Computed values

With SevenNet-0 (machine-learned potential), we obtain for NiCoSi₄ (R3̄m) a volume per atom of 13.1 A^3/atom.

With DFT-PBE, we obtain for AlCo (P6₃/mmc) (spins ferromagnetic) a magnetization M of 0.30 μ_B/atom.

With SCAN, we obtain for Ta₅Hf₃Si₈ (Pm) (remark: doubtful: it includes the strain energy of another functional's geometry) a heat of formation of -0.49 eV/atom.

With DFT-PBE, we obtain for TiZr₅N₆ (P3̄m1) a heat of formation of -1.74 eV/atom.

With DFT-r2SCAN, we obtain for a 2D slab of ScTeCl (+2% uniaxial strain along a shortest lattice vector, other dimensions held) an E_vac − E_CBM of 4.89 eV.

With MACE-MPA-0 (machine-learned potential), we obtain for GaAlLu₂O₆ (Cm) a lowest optical phonon frequency at Γ (imaginary shown as negative) of -28.95 1/cm.

With DFT-HSE06, we obtain for a 2D slab of MoS₂ a calculated E_g of 2.32 eV.

With B3LYP, we obtain for Bi₂AuAgBa₂ (P6̄m2) a calculated E_g of 0.00 eV.

With rev-vdW-DF2, we obtain for LaIrGe3 (I4mm) a volume per atom of 20.7 A^3/atom.

Calculations on YFeO3 (R3c) with SevenNet-0 (machine-learned potential) yield a volume per atom of 12.1 A^3/atom. In experiments on YFeO3 (Pnma), the volume is 11.19 Å³/atom (diffraction).

Calculations on PbTiO3 (Amm2) with GW (G0W0@PBE) yield a calculated direct gap E_g,dir of 3.816 eV.

With DFT-PBEsol, we obtain for a 2D slab of SbVTe₄ (-1.5% uniaxial strain in its plane, at right angles to a shortest lattice vector) a N(E) within ~0.2 eV of E_F of 0.567 states/eV per atom, an electron spin polarization in an energy window around E_F of 40.73 % and a largest local magnetic moment (spin contribution) of 1.220 μ_B.

Calculations on NbTa₅N₃ (Cm) with LAK (remark: doubtful: it includes the strain energy of another functional's geometry) yield a heat of formation of -0.94 eV/atom.

With DFT-PBEsol, we obtain for ScYSi₂O₇ (C2/c) (C2 order with 33% unlike pairs) a heat of formation of -3.26 eV/atom.

With HSE06@PBE, we obtain for a 2D slab of MoW₂Te₂SSe₃ (+1.5% biaxial strain in its plane) (remark: doubtful) a VBM depth below vacuum of 5.14 eV.

Calculations on Al₂NP (P3m1) (at 5 GPa) with DFT-r2SCAN yield a lowest optical phonon frequency at Γ (imaginary shown as negative) of 80.78 1/cm.

Calculations on K2NiF4-type PbBa₂O₄ (+5.4% shear strain between [001] and [110]) with DFT-PBE (remark: without LO-TO splitting) yield a top zone-centre optical mode of 519 1/cm.

Calculations on Cd₄STe₂Se (Pmm2) with DFT-r2SCAN yield a calculated E_g of 0.91 eV.

Calculations on a 2D slab of MoWNb₂S₆Se₂ (-0.75% biaxial strain in its plane) with DFT-PBEsol yield a N(E) within ~0.2 eV of E_F of 0.570 states/eV per atom, an energy relative to the unstrained structure of 1.856 meV atom⁻¹ and a mean in-plane 2D stress (positive = tensile) of -1.159 N/m.

Calculations on Nb₂TaP₃ (P3̄m1) with LAK yield a N(E) within ~0.2 eV of E_F of 0.646 states/eV per atom.

Calculations on NaKSe (P4/nmm) (on the lattice of NaAgSe) with PET-MAD-S 1.6+D3(BJ) (machine-learned potential) yield an elastic stiffness coefficient c11 of 79.87 GPa, an elastic stiffness coefficient c12 of 65.49 GPa, an elastic stiffness coefficient c13 of 64.29 GPa, an elastic stiffness coefficient c33 of 73.99 GPa and an elastic stiffness coefficient c44 of -6.00 GPa.

With DFT (LDA), we obtain for In2GaAlN4 (Pc) a calculated E_g of 0.96 eV.

With PBE+U, we obtain for NiAg₃Na₃O₄ (P6₃mc) an a-axis lattice constant of 8.799 Å and a unit cell dimension c of 5.405 Å.

Calculations on WMo3Te8 (P-6m2) (-3% uniaxial strain along [11-20]) with rVV10 yield a unit cell dimension c of 28.66 Å, a density of 7.901 g/cc, an average nearest-neighbor distance of 2.751 Å, a minimum distance from Te to its nearest neighbors of 2.750 Å, a largest Te–ligand distance in the first coordination shell of 2.776 Å and an average transverse strain of 0.652 %.

With PET-OMat-S (machine-learned potential), we obtain for Mg3Cd5Se2Te6 (R3m) (remark: without LO-TO splitting) a top zone-centre optical mode of 263 1/cm.

Calculations on rock salt SnAs with DFT-r2SCAN yield a heat of formation of -0.06 eV/atom.

Calculations on NiCoGeSi (P2₁/m) (-4.5% biaxial strain in the (001) plane) with DFT-PBEsol yield a volume per atom of 11.8 A^3/atom.

Calculations on K₂S₂O₄ClF (Pm) (-3% uniaxial strain along [100], other dimensions held) with SevenNet-l3i5 (machine-learned potential) yield an energy relative to the unstrained structure of 1.249 meV atom⁻¹ and a uniaxial tensile stress (negative in compression) of -0.631 GPa.

With DFT-PBE, we obtain for NbN (P6₃mc) a heat of formation of -0.78 eV/atom. Measurements on NbN (ε, hexagonal, P63/mmc) find a formation enthalpy of -234 kJ/mol.

With DFT-PBE, we obtain for cubic perovskite RbPbCl3 (Pm-3m) (at 1 GPa) a volume per atom of 35.6 A^3/atom.

With rev-vdW-DF2, we obtain for CuCoTe₃ (C2/m) (-1% biaxial strain in the (001) plane) a magnetization M of 0.10 μ_B/atom.

With vdW-DF-cx, we obtain for C (Fd-3m) (-2% uniaxial strain along [001]) (remark: without LO-TO splitting) a top zone-centre optical mode of 1337 1/cm. As measured, unstrained C (diamond, Fd-3m) has a highest zone-centre phonon of 1332 cm⁻¹ (single crystal, Raman).